DFT results

Q: What does HSE06 give for SrGa2Te4 (strontium gallium telluride) [I422]?
A: The calculated least direct gap is 1.36 eV.
When SrGa2Te4 (I4/mcm) is measured, the band gap is 0.93 eV (powder, 295 K, diffuse reflectance).

Q: What does HSE06 give for Rb2Mo3O10 [Pnma]?
A: The calculated least direct gap is 4.41 eV.

Task: estimate the HSE06+D3 result for Bi(NH3)2I3 [C2/m].
Answer: calculated least direct gap 1.18 eV, density 4.30 g/cm³ and energy above competing phases 45 meV/atom

Q: What does HSE06 give for Tl2HgSnTe4 (thallium mercury tin telluride) [I-42m]?
A: The calculated least direct gap is 0.83 eV.

Q: What does HSE06 give for gallium orthophosphate (GaPO4) [C2221]?
A: The calculated least direct gap is 6.62 eV.
Experimentally, GaPO4 (P3121) has a band gap of 7.1 eV.

Task: estimate the HSE06 result for KLiTiO3 [C2/c].
Answer: calculated least direct gap 5.37 eV, density 3.12 g/cm³ and energy above competing phases 2 meV/atom

Task: estimate the HSE06 result for 2H β-gallium(II) selenide.
Answer: calculated least direct gap 1.81 eV
Measurements on GaSe (P63/mmc) find a smallest direct gap of 1.97 eV (powder, diffuse reflectance).

Task: estimate the HSE06 result for SrPbCl4 (strontium lead chloride) [Pmn21].
Answer: calculated least direct gap 4.96 eV

Task: estimate the HSE06 result for Rb4Na2(O2)3 [Immm].
Answer: calculated least direct gap 3.62 eV

Q: What does HSE06 give for Ag2PtBr6 [P-31m]?
A: The calculated least direct gap is 1.62 eV.

Q: What does HSE06 give for LaLuN2 (lanthanum lutetium nitride) [R-3m]?
A: The calculated least direct gap is 1.04 eV.

Task: estimate the HSE06 result for Be(OH)F [R3].
Answer: calculated least direct gap 8.24 eV

Task: estimate the r²SCAN result for thallium(I) chloride (TlCl) [Fm-3m].
Answer: calculated least direct gap 2.72 eV and calculated band gap with spin-orbit coupling 2.49 eV
Experiment gives TlCl (CsCl structure, Pm-3m) a smallest direct gap of 3.41 eV (4.2 K, X6+ to X6-). Experiment gives TlCl (cubic, Pm-3m) a band gap of 3.2 eV.

Q: What does HSE06 give for TlNdO2 (thallium neodymium oxide) [Fd-3m] (remark: 4f levels left out)?
A: The calculated least direct gap is 3.05 eV.

Task: estimate the HSE06 result for KAs3O4Cl2 [P1].
Answer: calculated least direct gap 3.98 eV

Q: What does r²SCAN give for K2PdH2 (potassium palladium hydride) [Fdd2]?
A: The calculated least direct gap is 1.80 eV.

Task: estimate the HSE06 result for SiBr2 [Pnma].
Answer: calculated least direct gap 2.61 eV

Task: estimate the HSE06 result for Sc2UO5F2 [Cmmm].
Answer: calculated least direct gap 4.06 eV

Task: estimate the GGA-PBEsol result for Hf3GeO8 [I-42m].
Answer: calculated least direct gap 4.70 eV

Q: What does HSE06 give for KAgMgTe2 (potassium silver magnesium telluride) [P2/m]?
A: The calculated least direct gap is 2.32 eV.

Q: What does HSE06 give for lithium hydrogen phosphate (Li2HPO4) [Pnma]?
A: The calculated least direct gap is 7.20 eV.

Q: What does HSE06 give for Na4SbH [Cmc21]?
A: The calculated least direct gap is 1.93 eV.

Q: What does HSE06 give for KSnF3 [R3c]?
A: The calculated least direct gap is 5.18 eV.

Q: What does HSE06 give for CsPbCl2F [Amm2]?
A: The calculated least direct gap is 3.56 eV.